Q: What does r²SCAN give for Hg substituting for Cd (site 4 of 4) in ordered Cd0.5Zn0.5S0.125Se0.875 [No. 6] (1 out of 8)?
A: The lattice parameter a is 6.766 angstrom, the cell parameter along the b axis is 4.114 angstrom, the length of lattice vector c is 14.51 angstrom, the mean dopant–neighbour distance over the 4 closest atoms is 2.653 angstrom and the lattice volume change on a per-atom basis is 0.149 %.

Task: estimate the r²SCAN result for Ge substituting for Sn in SnCu2 [No. 129] (1 out of 8).
Answer: lattice parameter a 3.882 angstrom, length of lattice vector c 6.150 angstrom, mean dopant–neighbour distance over the 9 closest atoms 2.641 angstrom and lattice volume change on a per-atom basis -1.582 %

Task: estimate the r²SCAN+D3(BJ) result for ordered Ga0.875Al0.125Se0.75S0.25 [No. 156].
Answer: lattice parameter a 3.710 angstrom and length of lattice vector c 31.92 angstrom

Q: What does GGA-PBEsol give for SnCo2U2 [No. 127]?
A: The lattice parameter a is 7.223 angstrom, the length of lattice vector c is 3.345 angstrom, the mass density is 13.56 g/cm³, the mean nearest-neighbour distance is 2.672 angstrom and the mean nearest-neighbour (NN) distance of cobalt for a coordination number of 9 is 2.739 angstrom.
Experiment gives it a = 7.208 Å (X-ray diffraction).

Q: What does GGA-PBEsol give for AlAuSc [No. 190] (remark: doubtful: the k-mesh, or the interpolation on it, may be too coarse)?
A: The lattice parameter a is 7.114 angstrom and the length of lattice vector c is 7.437 angstrom.
Experiment gives AlAuSc (P-62c) a = 7.229, c = 7.242 Å (single crystal, 295 K, single-crystal X-ray diffraction).

Q: What does r²SCAN give for Nb substituting for Cu in Cu2ZnSnS4 [I-42m] (1 in 10)?
A: The lattice parameter a is 5.449 angstrom, the length of lattice vector c is 10.97 angstrom, the mean dopant–neighbour distance over the 4 closest atoms is 2.370 angstrom and the lattice volume change on a per-atom basis is 2.767 %.

Task: estimate the r²SCAN result for Si3C [R3].
Answer: lattice parameter a 5.963 angstrom and length of lattice vector c 17.17 angstrom

Q: What does HSE give for BiCaO2I [No. 107]?
A: The lattice parameter a is 3.984 angstrom, the length of lattice vector c is 13.60 angstrom, the mass density is 6.278 g/cm³, the mean nearest-neighbour distance is 2.495 angstrom and the minimum distance between any two atoms is 2.227 angstrom.

Task: estimate the r²SCAN result for Cu substituting for Ge in Ga2BaGe2 [No. 164] (25% Cu-doped).
Answer: lattice parameter a 4.314 angstrom, length of lattice vector c 7.608 angstrom, mean dopant–neighbour distance over the 4 closest atoms 2.486 angstrom and lattice volume change on a per-atom basis -1.248 %

Task: estimate the r²SCAN result for ZrO2 [Pca21].
Answer: lattice parameter a 5.287 angstrom, cell parameter along the b axis 5.073 angstrom and length of lattice vector c 5.097 angstrom
In experiments on it, a = 5.26, b = 5.068, c = 5.077 Å (diffraction, on the paper's own axes).

Task: estimate the r²SCAN result for Cl substituting for S in HgZnS2 [P-4m2] (1 in 16).
Answer: lattice parameter a 3.982 angstrom, length of lattice vector c 5.818 angstrom, mean dopant–neighbour distance over the 4 closest atoms 2.753 angstrom and lattice volume change on a per-atom basis 2.218 %

Q: What does rVV10 give for CrS2 [R3m]?
A: The lattice parameter a is 3.081 angstrom and the length of lattice vector c is 18.23 angstrom.

Task: estimate the r²SCAN result for Li substituting for Cu (site 2 of 2) in Cu3Pt [No. 139] (1 out of 24).
Answer: lattice parameter a 3.726 angstrom, length of lattice vector c 7.216 angstrom, mean dopant–neighbour distance over the 12 closest atoms 2.610 angstrom and lattice volume change on a per-atom basis -0.077 %

Q: What does GGA-PBEsol give for Heusler InPd2Gd?
A: The lattice parameter a is 6.730 angstrom.
Experiment gives it a = 6.756 Å (diffraction).

Q: What does r²SCAN give for Ta2CrZrC4 [No. 12]?
A: The lattice parameter a is 10.51 angstrom, the cell parameter along the b axis is 3.171 angstrom, the length of lattice vector c is 5.477 angstrom, the mass density is 10.22 g/cm³, the mean nearest-neighbour distance is 2.180 angstrom and the mean nearest-neighbour (NN) distance of chromium for a coordination number of 6 is 2.229 angstrom.

Q: What does r²SCAN give for B substituting for Zn in Sr3ZnPtO6 [R-3c] (1 in 4)?
A: The lattice parameter a is 9.682 angstrom, the length of lattice vector c is 11.22 angstrom, the mean dopant–neighbour distance over the 6 closest atoms is 1.914 angstrom and the lattice volume change on a per-atom basis is 0.120 %.

Task: estimate the r²SCAN result for Pb substituting for In (site 4 of 6) in ordered InP0.5Sb0.5 [No. 6] (1 out of 12).
Answer: lattice parameter a 6.249 angstrom, cell parameter along the b axis 4.408 angstrom, length of lattice vector c 13.38 angstrom, mean dopant–neighbour distance over the 4 closest atoms 2.857 angstrom and lattice volume change on a per-atom basis 1.849 %

Q: What does r²SCAN give for As substituting for Bi in BiInAu4Sb2 [No. 139] (1 out of 4)?
A: The lattice parameter a is 5.716 angstrom, the length of lattice vector c is 11.39 angstrom, the mean dopant–neighbour distance over the 6 closest atoms is 2.726 angstrom and the lattice volume change on a per-atom basis is -1.712 %.

Q: What does GGA-PBEsol give for TaBiO4 [No. 2]?
A: The lattice parameter a is 5.556 angstrom, the cell parameter along the b axis is 7.682 angstrom and the length of lattice vector c is 7.746 angstrom.
In the lab, it shows a = 5.588 Å (neutron powder diffraction, on the paper's own axes).

Q: What does GGA-PBEsol give for a (001) surface slab of Rh2Cr (~11 Å thick)?
A: The lattice parameter a is 3.714 angstrom, the cell parameter along the b axis is 3.714 angstrom, the mean nearest-neighbour distance is 2.598 angstrom and the thickness t measured between outermost atomic centres is 9.412 angstrom.

Q: What does r²SCAN give for As substituting for O (4-fold site) in InBi3O6 [No. 148] (1 out of 24)?
A: The lattice parameter a is 10.41 angstrom, the length of lattice vector c is 10.86 angstrom, the mean dopant–neighbour distance over the 4 closest atoms is 2.780 angstrom and the lattice volume change on a per-atom basis is 3.415 %.

Q: What does r²SCAN give for Zn substituting for Ga (4-fold site) in Ga3S4 [No. 141] (1 out of 12)?
A: The lattice parameter a is 7.188 angstrom, the length of lattice vector c is 10.25 angstrom, the mean dopant–neighbour distance over the 4 closest atoms is 2.341 angstrom and the lattice volume change on a per-atom basis is -0.792 %.

Task: estimate the r²SCAN result for K substituting for Ca in Ru2CaP2 [No. 139] (1 out of 5).
Answer: lattice parameter a 4.044 angstrom, length of lattice vector c 10.22 angstrom, mean dopant–neighbour distance over the 16 closest atoms 3.252 angstrom and lattice volume change on a per-atom basis 3.611 %

Task: estimate the HSE06+D3 result for Y2GeCl2 [No. 164].
Answer: lattice parameter a 4.067 angstrom, length of lattice vector c 9.372 angstrom, mass density 3.974 g/cm³, mean nearest-neighbour distance 2.819 angstrom and mean interlayer distance 9.372 angstrom

Q: What does r²SCAN give for Zn substituting for Ru in RuB2 [Pmmn] (1 in 8)?
A: The lattice parameter a is 2.850 angstrom, the cell parameter along the b axis is 4.655 angstrom, the length of lattice vector c is 4.056 angstrom, the mean dopant–neighbour distance over the 8 closest atoms is 2.242 angstrom and the lattice volume change on a per-atom basis is 0.067 %.

Task: estimate the r²SCAN result for P substituting for C in In2Y6C [No. 225] (1 out of 4).
Answer: lattice parameter a 9.884 angstrom, mean dopant–neighbour distance over the 6 closest atoms 2.583 angstrom and lattice volume change on a per-atom basis 2.275 %

Q: What does r²SCAN give for Fe substituting for Pt (next to 8 Pt and 4 Y) in Pt6MnY [No. 123] (1 out of 24)?
A: The lattice parameter a is 4.017 angstrom, the length of lattice vector c is 7.974 angstrom, the mean dopant–neighbour distance over the 12 closest atoms is 2.868 angstrom and the lattice volume change on a per-atom basis is -0.170 %.

Task: estimate the r²SCAN result for Lu substituting for Ba (8-fold site) in Ba3SiO5 [No. 140] (1 out of 12).
Answer: lattice parameter a 7.232 angstrom, length of lattice vector c 11.46 angstrom and lattice volume change on a per-atom basis -0.182 %

Q: What does r²SCAN give for Si substituting for Ga (next to 12 Ga) in Ga7Ag [No. 225] (1 out of 28)?
A: The lattice parameter a is 8.241 angstrom, the mean dopant–neighbour distance over the 12 closest atoms is 2.870 angstrom and the lattice volume change on a per-atom basis is -0.477 %.

Task: estimate the r²SCAN result for Br substituting for O in rock-salt ZnO [Fm-3m] (1 in 16).
Answer: lattice parameter a 4.379 angstrom, mean dopant–neighbour distance over the 6 closest atoms 2.429 angstrom and lattice volume change on a per-atom basis 7.380 %

Task: estimate the r²SCAN result for In12ScSr3 [No. 123].
Answer: lattice parameter a 4.759 angstrom and length of lattice vector c 18.85 angstrom

Q: What does r²SCAN give for Al substituting for Sn in SnPd7 [No. 225] (1 out of 4)?
A: The lattice parameter a is 7.886 angstrom, the mean dopant–neighbour distance over the 12 closest atoms is 2.739 angstrom and the lattice volume change on a per-atom basis is -1.253 %.